AlN, film with its surfaces parallel to the (11-20) planes, about 11 Å thick by rSCAN -> E_vac − E_CBM 2.6 eV
α-WO3 (P4/ncc), neutral oxygen vacancy (next to 1 W), 32-atom cell, W-rich by r2SCAN -> E_f 0.6 eV
trigonal HgZn7S6Te2 (P3m1), neutral sulfur vacancy (site 3 of 6), 48-atom cell by PBE+D3(BJ)+U -> theoretical gap between the highest occupied and lowest unoccupied levels 0.000 eV
tetragonal InGaAl2Sb4 (P-4m2) by MACE-MPA-0+D3(BJ) (machine-learned potential) -> VRH shear modulus G 23.13 GPa, aggregate Young's modulus Y (VRH) 60.83 GPa, second-order elastic constant C11 92.89 GPa, second-order elastic constant C12 25.67 GPa, second-order elastic constant C13 45.47 GPa, second-order elastic constant C33 74.23 GPa
monoclinic KRbTa2O6 (C2/m) by PBEsol -> ρ_calc 6.018 g/cm³, mean NN distance 2.074 Å, lattice parameter a 9.637 Å, unit cell dimension b 8.456 Å, c 7.927 Å, β (conventional cell) 95.66 deg
rhombohedral Y2ScGaN4 (R3m), (11-20) surface plane, 6.6 Å film by PET-OMAD-S (machine-learned potential) -> specific surface energy 1.8 J/m²
α-HGaO2, (010) surface plane, 7.4 Å film by HSE06@PBE -> theoretical smallest direct gap 4.300 eV; vs expt.: HGaO2 (Pnma): band gap = 4.9 eV (nanostructure, UV-vis absorption)
hexagonal ordered W0.5Mo0.5Te2 (P-6m2), neutral molybdenum vacancy, under -1.5% of biaxial strain in the (0001) plane, 24-atom cell, from the pure elements by PBE (remark: doubtful: it includes the strain energy of another functional's geometry) -> E_f 3.0 eV
MnP-type ZrTe (Pnma) by PET-OMat-S (machine-learned potential) -> volume 25 Å³/atom; vs expt.: volume = 24.20 Å³/atom (293 K, diffraction)
ZnO, (100) film, about 11 Å thick, with Cd for the outermost Zn by PBEsol -> theoretical electronic band gap 0.7 eV
wurtzite CdS (P63mc), (11-20) surface, 6.3 Å film by PBEsol -> VBM depth below vacuum 6.1 eV; vs expt.: CdS (P63mc): ionisation energy = 7.21 eV
HfZr3NbN5 (Imm2) by PBEsol -> density of electronic states g(E) within roughly 0.4 eV on either side of the Fermi level 0.359 states/eV per atom
hexagonal NbMo2CN2 (P-6m2), neutral carbon interstitial, 24-atom cell by PBE -> density of electronic states g(E) within roughly 0.4 eV on either side of the Fermi level 0.287 states/eV per atom
tetragonal Cs4Li2InGaCl12 (I4/mmm) by PBEsol -> ρ_calc 3.552 g/cm³, mean NN distance 2.634 Å, lattice parameter a 7.172 Å, c 21.00 Å, average distance from In to its 6 nearest neighbors 2.528 Å, average distance from Ga to its 6 nearest neighbors 2.394 Å
Ta2O5 (Cmmm), (010) surface, 6.5 Å film by PBE0@PBE -> E_vac − E_CBM 2.7 eV; vs expt.: Ta2O5 (phase not stated): electron affinity = 3.3 eV
orthorhombic Pt2Pd4GeSi2 (Amm2), (110) surface plane, 6.9 Å film by r2SCAN -> WF 4.7 eV
orthorhombic TiTaSi2 (Immm) by WC -> theoretical electronic band gap 0.0 eV
monoclinic CoNiGeSi (P21/m), (001) surface plane, 17.6 Å film by PBEsol -> density of electronic states g(E) within roughly 0.2 eV on either side of the Fermi level 0.530 states/eV per atom
cubic Ce (Fm-3m), neutral lattice vacancy, 27-atom cell, from the pure elements by PET-OMat-S (machine-learned potential) -> E_f 1.6 eV
orthorhombic Mn3Co3Ge2 (Amm2), substitutional zinc impurity at the germanium site (site 2 of 2), 25% Zn by PBE -> lattice parameter a 4.154 Å, unit cell dimension b 5.201 Å, c 8.779 Å, mean dopant–neighbour distance over the 12 closest atoms 2.573 Å, relative change in mean atomic volume 0.826 %
rhombohedral Pt4Bi7Sb (R3) by PET-OMat-S (machine-learned potential) -> volume 26 Å³/atom
PbB2C2 (I4/mcm) by PBE -> formation enthalpy 0.3 eV/atom
orthorhombic NbMoSe4 (Pmma) by PBE+rVV10L (remark: doubtful: it includes the strain energy of another functional's geometry) -> formation enthalpy -0.7 eV/atom
hexagonal La2O3 (P-3m1), N substituting for O (6-fold site), 1 in 18 by PBE (remark: doubtful) -> maximum atom-resolved spin moment 0.780 μ_B
rhombohedral Sb2Se3, isolated sheet, 1 layer by PBE+D3 (remark: doubtful: it includes the strain energy of another functional's geometry) -> formation enthalpy -0.2 eV/atom
monoclinic Fe2Pt3Ni (P2/m) by WC -> density of electronic states g(E) within roughly 0.2 eV on either side of the Fermi level 0.969 states/eV per atom, near-EF spin polarization -53.73 %, maximum atom-resolved spin moment 3.016 μ_B
rhombohedral Na2TaNbO6 (R3) by PBE -> lattice parameter a 5.382 Å, c 15.92 Å
α-Ti (P63/mmc), neutral interstitial carbon atom, 36-atom cell by PBE -> density of electronic states g(E) within roughly 0.4 eV on either side of the Fermi level 1.186 states/eV per atom
orthorhombic Nb3WSi8 (Immm), (010) surface plane, 4.1 Å film by MACE-MPA-0 (machine-learned potential) -> specific surface energy 1.9 J/m²
MoCo2B4, (001) film, about 12 Å thick, with Mn for the outermost Co by PBEsol -> mean NN distance 1.937 Å, thickness excluding van der Waals radii 10.77 Å, distance from a substituent to the closest unsubstituted atom of the slab 2.022 Å
rhombohedral HfTa7C5 (R3m) by r2SCAN (remark: doubtful: it includes the strain energy of another functional's geometry) -> formation enthalpy -0.7 eV/atom
Nb2CN (Imm2), (100) surface, 6.0 Å film by r2SCAN -> density of electronic states g(E) within roughly 0.2 eV on either side of the Fermi level 0.605 states/eV per atom